Within LDA, Sc2AlBN4 (space group Pm) (on the lattice of Ga2AlBN4) is found to have a calculated minimum direct energy gap of 2.365 eV. Within r2SCAN0, ZnAl$_4$As$_4$S (space group R3m) is found to have a calculated minimum direct energy gap of 3.242 eV. Li$_2$HgSiS$_3$Se (space group Cm) was studied in GW (G0W0@PBE), where its calculated minimum direct energy gap equals 3.014 eV. Mg$_2$P$_2$O$_7$ (magnesium diphosphate) (space group P2$_1$/c) was studied in r2SCAN0, where its calculated minimum direct energy gap equals 8.956 eV. Within LDA, ZnSb$_2$O$_6$ (zinc antimonate) (space group C2/m) is found to have a calculated minimum direct energy gap of 0.898 eV. Experimentally, ZnSb2O6 (P42/mnm) has a band gap of 3.31 eV (single crystal, 295 K, UV-vis absorption edge). Within TASK, MgCdZn$_4$O$_6$ (space group P3m1) is found to have a calculated minimum direct energy gap of 1.457 eV. C$_7$H$_5$Br$_2$NO$_2$ (space group P$\bar{1}$) (uniaxial ε_[001] = -3%, ε$_⊥$ = 0) was studied in r2SCAN+rVV10, where its calculated minimum direct energy gap equals 2.919 eV. Within HSE06@PBE, ZnCdSn$_2$O$_6$ (space group R3) is found to have a calculated minimum direct energy gap of 2.677 eV. GeSiCSn (space group I212121) was studied in r2SCAN, where its calculated minimum direct energy gap equals 1.041 eV. Within HSEsol, orthorhombic tridymite (silicon dioxide) (space group C222$_1$) (uniaxial strain ∥ [100]: +2%) is found to have a calculated minimum direct energy gap of 7.329 eV. When unstrained SiO2 (P42/mnm) is measured, the optical gap is 8.75 eV (single crystal, 290 K, optical absorption threshold). Within r2SCAN+D3(BJ), BiSe2 (space group C2/m) (+1.5% biaxial strain in the (001) plane, other dimensions held) is found to have a calculated minimum direct energy gap of 0.979 eV. Within HSE06, Sn$_3$HfSSe$_7$ (space group Cm) (uniaxial ε_[010] = +1%, ε$_⊥$ = 0) is found to have a calculated minimum direct energy gap of 0.999 eV. Within PBEsol, low-temperature monoclinic barium bismuthate (space group P2$_1$/c) (biaxially strained by +3% in the (001) plane, cell otherwise fixed) (remark: doubtful: the gap is so narrow that the bands may be crossed or inverted) is found to have a calculated minimum direct energy gap of 0.761 eV. Within PBEsol, NaSbO$_3$ (sodium antimonate) (space group Cmcm) is found to have a calculated minimum direct energy gap of 0.997 eV. Experiment gives NaSbO3 (ilmenite, R-3) a band gap of 3.6 eV. Within HSEsol, InGaO$_3$ (space group P6$_1$) is found to have a calculated minimum direct energy gap of 3.553 eV. As measured, InGaO3 (β-Ga2O3 type, C2/m) has a band gap of 3.3 eV (approximate). Within rVV10, C$_6$F$_2$N$_4$S$_2$ (space group P2$_1$/c) (pressure: 6 GPa) is found to have a calculated minimum direct energy gap of 1.061 eV.